First-principles data

rhombohedral Nb2CGe (R-3m), on the lattice of Nb2CSi | DFT (LDA) | electronic DOS in a window of about ±0.2 eV centered on the Fermi energy 0.563 states/eV per atom | Fermi-surface average of v_F 4.784 10⁵ m/s
Sc2GaN3 (Immm), on the lattice of Sc2InN3 | revPBE | computed energy band gap 0.92 eV
anatase TiO2 (I41/amd) | GFN1-xTB (tight binding) | average volume per atom 10.2 Å³/atom; vs experiment: volume = 11.37 Å³/atom (298 K, diffraction)
trigonal GeSc3SbSe7 (P3m1) | rev-vdW-DF2 | E_f -1.15 eV atom⁻¹
rhombohedral gallium scandium indium oxide (Ga2ScInO6) (R3), -3% biaxial strain in the (0001) plane | PET-OMat-S (machine-learned potential) | energy relative to the unstrained structure 24.13 meV per atom | ⟨σ_∥⟩ (tension positive) -11.66 GPa
orthorhombic SiO2 (Pna2_1), +3.6% uniaxial strain along [010], other dimensions held | Vashishta (force field) | energy relative to the unstrained structure 2.206 meV per atom | axial stress under uniaxial loading (tensile positive) 1.360 GPa
gallium antimonide (GaSb) | MS2 (remark: doubtful: the result may have an error that comes from the set-up or the analysis) | bulk elastic modulus 41 GPa; vs experiment: bulk modulus = 57 GPa (zincblende)
SnSi3 (Pmn21) | GFN1-xTB (tight binding) | lowest optical phonon frequency at Γ (imaginary shown as negative) 40.39 1/cm
sellaite (MgF2), -1.5% biaxial strain in the (001) plane | DFT (LDA) | average volume per atom 10.2 Å³/atom; vs experiment: unstrained MgF2 (P42/mnm): volume = 10.87 Å³/atom (diffraction)
Mg3ZnO4 (Pm-3m), +1.6% biaxial strain in the (001) plane | HSE06@PBE | computed energy band gap 3.81 eV
orthorhombic GeS2 (Ibam) | rVV10 | average volume per atom 25.9 Å³/atom; vs experiment: GeS2 (I-42d): volume = 22.88 Å³/atom (diffraction)
Al6SbAs5 (P3m1) | DFT (LDA) (remark: without LO-TO splitting) | highest Γ-point phonon frequency 386 1/cm